AM05 predicts that TiCuAl (Immm) has a DOS within ~0.2 eV of EF of 0.930 states/eV per atom.

r2SCAN predicts that Mo3Rh2Pt (P4/mmm) (lattice fixed to that of V3Rh2Pt) has a DOS within ~0.2 eV of EF of 0.596 states/eV per atom, a direction-averaged Drude plasma frequency of 6.006 eV, an ωp (basal plane) of 6.527 eV, an orientation-averaged ρλ product of 10.50 10⁻¹⁶ Ω m², an ab-plane ρ × λ of 9.102 10⁻¹⁶ Ω m² and a c-axis resistivity scaling figure of merit (ρ0λ) of 15.13 10⁻¹⁶ Ω m².

In the lab, unstrained Fe3Ga (Fm-3m) shows an ordered moment of 2.5 μB (for Fe). HSE06 predicts that D019 Fe3Ga (uniaxial [0001] strain of +1.6%, laterally clamped) has a DOS within ~0.2 eV of EF of 0.398 states/eV per atom, a spin polarization near EF of -29.16 % and a largest local spin magnetic moment μ_spin of 3.102 μB.

r2SCAN+rVV10 predicts that ZrTiSe3Te (P3m1) has a DOS within ~0.2 eV of EF of 0.212 states/eV per atom.

LDA predicts that NbAu2 (P6/mmm) has a DOS within ~0.2 eV of EF of 0.305 states/eV per atom and an average Fermi velocity of 6.278 10⁵ m/s.

HSE06 gives Ra2YMoO6 (Fm-3m) a DOS within ~0.2 eV of EF of 0.323 states/eV per atom, a VRH shear modulus G of 77.46 GPa, a Young's modulus E in the Hill approximation of 198.1 GPa, a C11 of 272.5 GPa, a C12 of 87.83 GPa and a C44 of 68.86 GPa.

PBEsol gives TiPdZn2 (Pmmn) a DOS within ~0.2 eV of EF of 0.494 states/eV per atom, a VRH shear modulus G of 55.34 GPa, a Young's modulus E in the Hill approximation of 146.8 GPa, a Poisson's ratio (Hill) of 0.326, a speed of sound (longitudinal, polycrystalline) of 5.073 km/s and a transverse sound velocity vt of the polycrystalline aggregate of 2.575 km/s.

M06-SX predicts that TiZn2Sb (I-4m2) (on the lattice of ZrZn2Sb) has a DOS within ~0.2 eV of EF of 0.321 states/eV per atom and an average Fermi velocity of 6.540 10⁵ m/s.